Computed values

| Crystal | Space group | System | Method | Remark | net magnetic moment μ [Bohr magnetons per atom] | measured |
|---|---|---|---|---|---|---|
| FeNi₂S₄ | Fd3̄m | on the lattice of FeCr2S4 | optB86b-vdW | doubtful | 0.23 | - |
| MnPt₂Co | I4/mmm | - | DFT-LDA | not the ground state | 1.23 | - |
| CrSb2 | Pnn2 | +2% uniaxial strain along [100], other dimensions held | GGA-PBEsol | - | 0.00 | unstrained CrSb2 (I4/mcm): saturation moment per atom = 0.4 μB (saturation moment) |
| MoCo₅ | Cmmm | on the lattice of FeCo5 | HISS | - | 1.53 | - |